{"compound": "In5GeSe2S2", "space_group": "C2/m", "method": "DFT-r2SCAN", "calculated bandgap [eV]": 0.00}
{"compound": "BaMg", "system": "(101)-oriented slab, thickness of about 12 Å, with substitution of the outermost Ba by Ca", "method": "HSEsol+SOC", "calculated bandgap [eV]": 0.00}
{"compound": "MnS2", "space_group": "#186", "system": "two-dimensional (2D) nanosheet, 1-layer", "method": "PBEsol+DMFT", "calculated bandgap [eV]": 0.00, "lab value": "bulk MnS2 (Pa-3): band gap 2.0 eV (approximate value quoted from Zhou et al.)"}
{"compound": "CsRbK2Pd2Te4", "space_group": "#5", "method": "SCAN+rVV10", "calculated bandgap [eV]": 0.76}
{"compound": "Al9NiPt5", "space_group": "#146", "method": "DFT-r2SCAN", "calculated bandgap [eV]": 0.00}
{"compound": "SrNiO3", "space_group": "#166", "method": "DFT-HSE06", "calculated bandgap [eV]": 0.00}
{"compound": "Mo2WAl", "space_group": "P4/mmm", "method": "DFT-HSE06", "calculated bandgap [eV]": 0.00}
{"compound": "SrScPt2Zn(100) slab", "space_group": "#119", "system": "thickness t = 4.2 Å", "method": "DFT-r2SCAN", "calculated bandgap [eV]": 0.00}
{"compound": "BaYNO(100) slab", "space_group": "#29", "system": "thickness t = 10.7 Å", "method": "r²SCAN+rVV10", "calculated bandgap [eV]": 1.35}
{"compound": "Ca2Pt2Sn(100) slab", "space_group": "#71", "system": "thickness t = 8.9 Å", "method": "r²SCAN+SOC", "calculated bandgap [eV]": 0.00}
{"compound": "Bi3SbS6(110) slab", "space_group": "#36", "system": "thickness t = 8.5 Å", "method": "r²SCAN+D3(BJ)", "calculated bandgap [eV]": 1.77}
{"compound": "SnAu(110) slab", "space_group": "#221", "system": "thickness t = 7.4 Å", "method": "DFT-r2SCAN", "calculated bandgap [eV]": 0.00, "lab value": "bulk SnAu (B8_1, P63/mmc): band gap 0 eV (a metal, no gap)"}
{"compound": "Ti4Ru2Fe4Ir2ZnGa3", "space_group": "#42", "method": "PBEsol+DMFT", "calculated bandgap [eV]": 0.00}
{"compound": "Ge7Sb", "space_group": "#160", "method": "DFT-HSE06", "remark": "doubtful", "calculated bandgap [eV]": 0.00}
{"compound": "Y3Zn2Si4(010) slab", "space_group": "#12", "system": "thickness t = 8.1 Å", "method": "r²SCAN+D3(BJ)", "calculated bandgap [eV]": 0.00}
{"compound": "o-SiP2", "space_group": "#62", "system": "two-dimensional (2D) nanosheet, layer count 2", "method": "HISS", "calculated bandgap [eV]": 2.39, "lab value": "bulk SiP2 (Pnma): optical gap 2.06 eV (5.5 K, A-exciton photoluminescence)"}
{"compound": "HfZrGa2(110) slab", "space_group": "#109", "system": "thickness t = 5.4 Å", "method": "HISS", "calculated bandgap [eV]": 0.00}
{"compound": "RuCo2PtAl4", "space_group": "#166", "method": "DFT-r2SCAN", "calculated bandgap [eV]": 0.00}
{"compound": "Re2S3Se", "space_group": "#2", "system": "two-dimensional (2D) nanosheet, layer count 2", "method": "HSE06+D3(BJ)", "calculated bandgap [eV]": 1.78}
{"compound": "LaPdIn2", "space_group": "#63", "method": "DFT-HSE06", "calculated bandgap [eV]": 0.00}
{"compound": "hexagonal CsVCl3(11-20) slab", "system": "thickness t = 14.4 Å", "method": "r²SCAN+rVV10", "remark": "not the ground state", "calculated bandgap [eV]": 1.18}
{"compound": "Bi6SbAs3Se4", "space_group": "#1", "method": "DFT-r2SCAN", "calculated bandgap [eV]": 0.00}
{"compound": "Y6Al2C", "space_group": "Fm-3m", "method": "DFT-HSE06", "calculated bandgap [eV]": 0.00}
{"compound": "CaO3", "system": "(010)-oriented slab, thickness of about 9 Å, with substitution of the outermost O by Se", "method": "DFT-HSE06", "calculated bandgap [eV]": 2.97}